DFT results

mBEEF run on Li₂SiSeO₆ in R3, in the unit cell of Li₂SiTeO₆ finished: mean electron mass = 0.80 electron masses
LDA run on TaZr₂C in Cmmm finished: density of states within about 0.2 eV of the Fermi level = 0.579 states/eV per atom, mean Fermi velocity = 3.646 10⁵ m/s
DD-RSH-CAM run on C₂H₆Zn in P2₁/c, P = 0.5 GPa finished: theoretical band gap = 7.07 eV
r2SCAN+D3(BJ) run on HgHO in C2/m (remark: doubtful) finished: hole mass (harmonic mean over directions) = 2.491 m_e
r²SCAN run on TiTlBr₆ in R3̄, in the unit cell of TiInBr₆ finished: density of states within about 0.2 eV of the Fermi level = 0.396 states/eV per atom
PET-MAD-S 1.6 (machine-learned potential) run on Ca₂AlGaN₂ in P4mm finished: volume = 15.9 Å³ per atom
HISS run on USb in Fm-3m finished: theoretical band gap = 0.00 eV [measured: band gap 0 eV (NaCl type, metallic, no gap)]
optPBE-vdW run on In₂SnSTe₂ in P3m1, in the unit cell of In₂GeSTe₂ finished: density of states within about 0.2 eV of the Fermi level = 0.360 states/eV per atom
PBEsol+DMFT run on Fe₁₃CoIr₂ in P4/mmm finished: largest lasting moment of a d shell in the paramagnet = 2.070 μB, largest instantaneous moment of a d shell = 2.487 μB
r²SCAN run on Mo₃Co₄Ni₅ in P4/mmm, under uniaxial strain of -0.75% in the [110] direction finished: theoretical band gap = 0.00 eV
r²SCAN run on Fe₆CoPt₂Ni in P4mm, P = 2.5 GPa finished: volume = 12.3 Å³ per atom
LDA run on CrNi₃Te₄ in R3m, 120° magnetic spiral finished: volume = 21.5 Å³ per atom
HSE run on α-quartz germanium(IV) oxide in P3₁21, under uniaxial strain of -3% in the [0001] direction finished: theoretical smallest direct gap = 5.652 eV [measured: unstrained GeO2 (hexagonal, quartz type, P3121): band gap 6.6 eV]
HSE run on MnFeZn₂ in I4/mmm, P = 3 GPa finished: theoretical band gap = 0.00 eV
r2SCAN+rVV10 run on Sc₄InSeS₂ in P2/m finished: density of states within about 0.2 eV of the Fermi level = 0.457 states/eV per atom
GLLB-SC run on WSSe in P-6m2, -0.5% biaxial strain in the (0001) plane (remark: doubtful) finished: hole mass (harmonic mean over directions) = 0.789 m_e
LAK run on anatase titanium(IV) oxide in I4₁/amd, under uniaxial strain of -0.5% in the [100] direction finished: theoretical smallest direct gap = 2.994 eV [measured: unstrained TiO2 (anatase, I41/amd): smallest direct gap 3.5 eV]
PET-MAD-S 1.6 (machine-learned potential) run on Sb₂GeTe₄ in I4̄m2 finished: energy of formation = 0.01 eV per atom [measured: Sb2GeTe4 (layered tetradymite-like, R-3m): formation enthalpy -79.14 kJ/mol (298 K, silver-saturated, extrapolated from 455-505 K, EMF of galvanic cells)]
GGA-PBEsol run on BaCu2S2 in I4/mmm, -0.75% uniaxial strain along [110] finished: volume = 18.5 Å³ per atom [measured: unstrained BaCu2S2 (Pnma): volume 19.51 Å³/atom (diffraction)]
r2SCAN+rVV10 run on V₆GeSi in Pm3̄, P = 6 GPa finished: density of states within about 0.2 eV of the Fermi level = 1.397 states/eV per atom
HSE run on SrSi₄O₉ in C2 finished: bulk modulus = 155 GPa
HSE run on ScBiIn₂O₆ in P6̄m2 finished: theoretical smallest direct gap = 3.359 eV
HSE run on PtHgF6 in R-3 finished: theoretical smallest direct gap = 3.725 eV
r²SCAN run on IrPt₂Si₄ in C2/m, in the unit cell of IrPt₂Ge₄ finished: mean distance to the nearest neighbour = 2.478 Å, mean distance from the Si site to its 5 nearest neighbours = 2.537 Å
r2SCAN+D3(BJ) run on Ta2ZrS2Se4 in P3m1 finished: density of states within about 0.2 eV of the Fermi level = 0.599 states/eV per atom
SCAN run on lutetium monotelluride in P6̄m2, in the unit cell of HfTe finished: density of states within about 0.2 eV of the Fermi level = 0.857 states/eV per atom, mean Fermi velocity = 4.205 10⁵ m/s
GGA-PBEsol run on Mg₆CuGa₂ in P6̄2m finished: lowest optical phonon at the zone centre (negative if imaginary) = 71.91 cm⁻¹
r²SCAN run on LaPdZn in Pnma finished: lattice constant a = 7.192 Å, lattice constant b = 4.427 Å, lattice constant c = 8.115 Å, density = 7.987 g/cm³, mean distance to the nearest neighbour = 2.784 Å, shortest distance from Zn to its first shell of neighbours = 2.692 Å
r2SCAN+SOC run on Pd₉AuSn₂ in P4/mmm finished: density of states within about 0.4 eV of the Fermi level = 0.704 states/eV per atom
r²SCAN run on NbW in I4₁/amd finished: theoretical band gap = 0.00 eV
GGA-PBEsol run on Sr2IrH5 in I4mm finished: volume = 13.5 Å³ per atom
r²SCAN run on Rb₃CrO₈ in I4̄2m, in the unit cell of K₃CrO₈ finished: largest spin moment on one atom = 1.265 μB